Simulation summary

zinc oxide in F-43m was studied in AMSET without the carriers' screening of phonons (r2SCAN's bands fitted to HSE06's, with spin-orbit coupling), where its share of polar phonons in the pure crystal's scattering of electrons at 900 K equals 92 %, its ratio of the best axis's peak power factor with electrons at 900 K by AMSET to the worst axis's at that doping equals 1.0, its peak power factor with electrons at 900 K by AMSET along the best axis equals 3.5 μW/(cm K²), its conductivity with 10¹⁹ electrons per cm³ at 900 K by AMSET equals 40 S/cm and its mobility with 10¹⁹ electrons per cm³ at 900 K by AMSET equals 25 cm²/(V s).
Within derived from AMSET without the carriers' screening of phonons (r2SCAN's bands fitted to HSE06's, with spin-orbit coupling), and from the phonons' Boltzmann equation (r2SCAN+rVV10), half-Heusler BiNiSc in F-43m is found to have a peak figure of merit with electrons at 300 K for the calculated lattice of 0.155.
AlGaZnTe4 in I-4 was studied in r²SCAN, where its volume equals 30.9 Å³ per atom.
IrLaP in I41md was studied in r2SCAN, at 300 K with vibrations, where its volume at 300 K with vibrations by r2SCAN equals 20.82 Å³ per atom.
CaPd2Ge2 in I4/mmm (gap: HSE06) was studied in Meep, on r2SCAN, where its mask's difference in best focus between two pitches equals 8.2 nm and its contrast of the mask's dense lines equals 95.5 %.
Pb3Sr in Pm-3m was studied in r²SCAN, where its shear modulus equals 22 GPa and its Young's modulus equals 55 GPa.
magnesium tantalate in Pc was studied in r2SCAN+U, where its volume equals 12.0 Å³ per atom. As measured, MgTa2O6 (P42/mnm) has a volume of 11.38 Å³/atom (diffraction).
SnVTiC in P-3m1 was studied in r2SCAN+rVV10, where its energy of formation equals -0.63 eV per atom.